DFT results

formula, space group, system, method, calculated band-gap energy [eV], measured
ordered InTe0.25S0.75, "Pm, monoclinic", -, TASK, 1.83, -
CsCl-type SrTe, Pm-3m, at 2 GPa, M06-SX, 0.99, SrTe (Fm-3m) at ambient pressure: smallest direct gap = 3.6 eV (optical spectroscopy)
CsPbSiO3F, "P-6m2, hexagonal", on the lattice of CsPbCO3F, HSE06, 4.40, -
Zr2Sn, "P6_3/mmc, hexagonal", -, HSE06, 0.00, -